First-principles data

In4Se5S in Cm, -2.4% uniaxial strain along [010] by r2SCAN+D3(BJ) → V/N 25.2 Å^3/atom
Zr2Pt2AlSb in I-42d by PET-OMat-S (machine-learned potential) (remark: without LO-TO splitting) → ω_max(Γ) 301 cm^-1
AgAlO2 in P63/mmc, +1.5% biaxial strain in the (11-20) plane, other dimensions held by M06-2X → computed smallest direct gap 7.364 eV
Mg5OSe4 in I-4m2 by r2SCAN → m_h* (harmonic average over directions) 1.526 mₑ
ordered Al0.25In0.75Sb0.25As0.75 in Pm by PBEsol → Debye temperature from elastic constants 239.7 K
Zr2AuAs4 in P-4m2, lattice parameters set to Zr2CuAs4 values by HSE12s+SOC → D(E) averaged from about 0.2 eV below to about 0.2 eV above E_F 0.178 states/eV per atom
L12 TaRh3, -3.6% [110] uniaxial strain, lateral dimensions fixed by HSE06 → computed VBM–CBM gap 0.00 eV
ordered In0.25Ga0.75N in P-4m2, +2.25% [100] uniaxial strain, lateral dimensions fixed by SCAN0 → computed smallest direct gap 2.725 eV [lab value: In0.25Ga0.75N (alloy, P63mc): band gap = 2.55 eV (film, 105 nm, 295 K, optical transmission)]
ordered Ga0.5In0.5AlO3 in P-3m1 by SevenNet-l3i5 (machine-learned potential) → formation enthalpy -2.32 eV atom⁻¹
LaTiPt2Al in I-4m2 by HSE06 → computed VBM–CBM gap 0.00 eV
HfZrHgIn in I4/mmm, external pressure of 15 GPa by HSE06 (remark: without LO-TO splitting) → ω_max(Γ) 242 cm^-1
Ga3AlP2As2 in Pmm2, at 0.5 GPa by r2SCAN+D3(BJ) → static relative permittivity 11.4